{"formula": "HfZr5Si2O16", "sg": "I-4m2", "xc": "r²SCAN", "density [g/cm3]": 6.205, "nearest-neighbor distance averaged over all atoms [angstrom]": 1.898, "cell parameter a [angstrom]": 7.107, "lattice constant c [angstrom]": 10.03, "mean Zr–neighbor distance (4 nearest neighbors) [angstrom]": 2.069, "mean Hf–neighbor distance (4 nearest neighbors) [angstrom]": 2.048}
{"formula": "Sb2SeSTe", "sg": "P2/m", "xc": "PBE+D3(BJ)", "density [g/cm3]": 5.909, "nearest-neighbor distance averaged over all atoms [angstrom]": 2.797, "cell parameter a [angstrom]": 7.028, "unit cell dimension b [angstrom]": 4.063, "lattice constant c [angstrom]": 9.760, "lattice angle β of the conventional cell [°]": 103.5}
{"formula": "chalcopyrite InAgS₂", "sg": "I4̄2d", "xc": "PBE", "density [g/cm3]": 4.720, "nearest-neighbor distance averaged over all atoms [angstrom]": 2.525, "cell parameter a [angstrom]": 5.926, "lattice constant c [angstrom]": 11.49, "mean S–neighbor distance (4 nearest neighbors) [angstrom]": 2.541, "observed": "density = 5 g/cm³ (chalcopyrite, low-temperature form), a = 5.828, c = 11.19 Å (chalcopyrite, L.T., 298 K)"}
{"formula": "palladosilicide (Pd₂Si)", "xc": "PBEsol", "density [g/cm3]": 9.573, "nearest-neighbor distance averaged over all atoms [angstrom]": 2.463, "cell parameter a [angstrom]": 6.491, "lattice constant c [angstrom]": 3.436, "mean Si–neighbor distance (9 nearest neighbors) [angstrom]": 2.532, "observed": "density = 9.46 g/cm³ (hexagonal, large cell), a = 6.5 Å (Fe2P type)"}
{"formula": "Cd₂Mg₅Se₇", "sg": "Immm", "xc": "r²SCAN", "density [g/cm3]": 5.018, "nearest-neighbor distance averaged over all atoms [angstrom]": 2.749, "cell parameter a [angstrom]": 3.914, "unit cell dimension b [angstrom]": 5.542, "lattice constant c [angstrom]": 27.43, "mean Cd–neighbor distance (6 nearest neighbors) [angstrom]": 2.800}
{"formula": "HfZr3Nb4N8", "sg": "P-6m2", "xc": "PBEsol", "density [g/cm3]": 8.827, "nearest-neighbor distance averaged over all atoms [angstrom]": 2.211, "cell parameter a [angstrom]": 6.078, "lattice constant c [angstrom]": 5.502, "mean Zr–neighbor distance (6 nearest neighbors) [angstrom]": 2.268, "mean Hf–neighbor distance (6 nearest neighbors) [angstrom]": 2.248}
{"formula": "PbSnGe₂Se₄", "sg": "Pm", "xc": "rVV10", "density [g/cm3]": 5.989, "nearest-neighbor distance averaged over all atoms [angstrom]": 2.727, "cell parameter a [angstrom]": 4.523, "unit cell dimension b [angstrom]": 4.141, "lattice constant c [angstrom]": 11.65, "lattice angle β of the conventional cell [°]": 90.41}
{"formula": "Pt₄Pd₂La₉", "sg": "P1", "xc": "r²SCAN", "density [g/cm3]": 8.868, "nearest-neighbor distance averaged over all atoms [angstrom]": 3.002, "cell parameter a [angstrom]": 7.799, "unit cell dimension b [angstrom]": 7.856, "lattice constant c [angstrom]": 7.862, "mean Pt–neighbor distance (9 nearest neighbors) [angstrom]": 3.142}
{"formula": "Al₃MnNi₄", "sg": "Im3̄m", "xc": "PBEsol", "remark": "not the ground state", "density [g/cm3]": 6.588, "nearest-neighbor distance averaged over all atoms [angstrom]": 2.475, "cell parameter a [angstrom]": 5.717, "mean Al–neighbor distance (8 nearest neighbors) [angstrom]": 2.475, "mean Mn–neighbor distance (8 nearest neighbors) [angstrom]": 2.475}
{"formula": "Cd2TeS", "sg": "Cm", "xc": "PBEsol", "density [g/cm3]": 5.477, "nearest-neighbor distance averaged over all atoms [angstrom]": 2.597, "cell parameter a [angstrom]": 7.546, "unit cell dimension b [angstrom]": 13.03, "lattice constant c [angstrom]": 7.113, "lattice angle β of the conventional cell [°]": 90.01}
{"formula": "Hf2AlRu3", "sg": "P-3m1", "xc": "PBEsol", "density [g/cm3]": 12.38, "nearest-neighbor distance averaged over all atoms [angstrom]": 2.649, "cell parameter a [angstrom]": 4.455, "lattice constant c [angstrom]": 5.364, "mean Hf–neighbor distance (8 nearest neighbors) [angstrom]": 2.711, "mean Al–neighbor distance (8 nearest neighbors) [angstrom]": 2.718}
{"formula": "CdZnK₂O₃", "sg": "P2₁", "xc": "PBEsol", "density [g/cm3]": 4.399, "nearest-neighbor distance averaged over all atoms [angstrom]": 2.184, "cell parameter a [angstrom]": 6.183, "unit cell dimension b [angstrom]": 6.414, "lattice constant c [angstrom]": 6.458, "lattice angle β of the conventional cell [°]": 116.4}
{"formula": "Ba2BiPbO6", "sg": "C2/m", "xc": "r²SCAN", "density [g/cm3]": 8.047, "nearest-neighbor distance averaged over all atoms [angstrom]": 2.288, "cell parameter a [angstrom]": 10.60, "unit cell dimension b [angstrom]": 6.113, "lattice constant c [angstrom]": 6.155, "lattice angle β of the conventional cell [°]": 125.5}
{"formula": "ordered ScAl₀.₅In₀.₅O₃", "sg": "Cm", "xc": "PBE", "density [g/cm3]": 4.559, "nearest-neighbor distance averaged over all atoms [angstrom]": 1.983, "cell parameter a [angstrom]": 11.42, "unit cell dimension b [angstrom]": 3.153, "lattice constant c [angstrom]": 6.874, "lattice angle β of the conventional cell [°]": 105.3}
{"formula": "TiMg₂GeO₆", "sg": "R3", "xc": "PBE", "density [g/cm3]": 4.268, "nearest-neighbor distance averaged over all atoms [angstrom]": 1.917, "cell parameter a [angstrom]": 5.064, "lattice constant c [angstrom]": 13.94, "mean Ti–neighbor distance (3 nearest neighbors) [angstrom]": 1.895, "mean Ge–neighbor distance (3 nearest neighbors) [angstrom]": 1.868}
{"formula": "MnNaK₅Cl₈", "sg": "Immm", "xc": "PBEsol", "density [g/cm3]": 2.076, "nearest-neighbor distance averaged over all atoms [angstrom]": 2.787, "cell parameter a [angstrom]": 8.420, "unit cell dimension b [angstrom]": 8.743, "lattice constant c [angstrom]": 12.11, "mean Na–neighbor distance (6 nearest neighbors) [angstrom]": 2.946}
{"formula": "ordered InAl₀.₅Ga₀.₅S₃", "sg": "R3", "xc": "PBE", "density [g/cm3]": 4.232, "nearest-neighbor distance averaged over all atoms [angstrom]": 2.441, "cell parameter a [angstrom]": 6.408, "lattice constant c [angstrom]": 17.17, "mean Ga–neighbor distance (6 nearest neighbors) [angstrom]": 2.536, "mean Al–neighbor distance (6 nearest neighbors) [angstrom]": 2.464}
{"formula": "Hf₂Zr₂CN₃", "sg": "I4/mmm", "xc": "PBEsol", "density [g/cm3]": 10.44, "nearest-neighbor distance averaged over all atoms [angstrom]": 2.265, "cell parameter a [angstrom]": 4.550, "lattice constant c [angstrom]": 9.117, "mean N–neighbor distance (6 nearest neighbors) [angstrom]": 2.280, "mean C–neighbor distance (6 nearest neighbors) [angstrom]": 2.266}
{"formula": "KH₂OBrCl₂", "sg": "Pc", "xc": "PBEsol", "density [g/cm3]": 1.990, "nearest-neighbor distance averaged over all atoms [angstrom]": 1.766, "cell parameter a [angstrom]": 4.262, "unit cell dimension b [angstrom]": 8.622, "lattice constant c [angstrom]": 9.468, "lattice angle β of the conventional cell [°]": 94.36}
{"formula": "Ge2N2O", "sg": "Cmc21", "xc": "PBE", "density [g/cm3]": 4.399, "nearest-neighbor distance averaged over all atoms [angstrom]": 1.806, "cell parameter a [angstrom]": 9.436, "unit cell dimension b [angstrom]": 5.843, "lattice constant c [angstrom]": 5.183, "mean Ge–neighbor distance (4 nearest neighbors) [angstrom]": 1.832, "observed": "a = 9.312, b = 5.755, c = 5.105 Å (diffraction, on the paper's own axes)"}
{"formula": "cubic double perovskite InAgCs₂Br₆", "xc": "PBEsol", "density [g/cm3]": 4.947, "nearest-neighbor distance averaged over all atoms [angstrom]": 2.934, "cell parameter a [angstrom]": 10.91, "mean Br–neighbor distance (2 nearest neighbors) [angstrom]": 2.728, "observed": "a = 11 Å (cubic double perovskite, powder, XRD)"}
{"formula": "ordered AgBr₀.₂₅Cl₀.₇₅", "sg": "P4̄3m", "xc": "r²SCAN", "density [g/cm3]": 4.630, "nearest-neighbor distance averaged over all atoms [angstrom]": 2.608, "cell parameter a [angstrom]": 6.051, "mean Br–neighbor distance (4 nearest neighbors) [angstrom]": 2.699, "mean Cl–neighbor distance (4 nearest neighbors) [angstrom]": 2.595}
{"formula": "Mn4CoIr3Si4", "sg": "Pm", "xc": "LDA", "density [g/cm3]": 10.65, "nearest-neighbor distance averaged over all atoms [angstrom]": 2.349, "cell parameter a [angstrom]": 5.721, "unit cell dimension b [angstrom]": 3.741, "lattice constant c [angstrom]": 7.051, "lattice angle β of the conventional cell [°]": 90.31}
{"formula": "ordered Sn₀.₇₅Si₀.₂₅C", "sg": "P4̄3m", "xc": "PBE", "density [g/cm3]": 6.095, "nearest-neighbor distance averaged over all atoms [angstrom]": 2.034, "cell parameter a [angstrom]": 4.902, "mean Si–neighbor distance (4 nearest neighbors) [angstrom]": 1.941, "mean Sn–neighbor distance (4 nearest neighbors) [angstrom]": 2.190}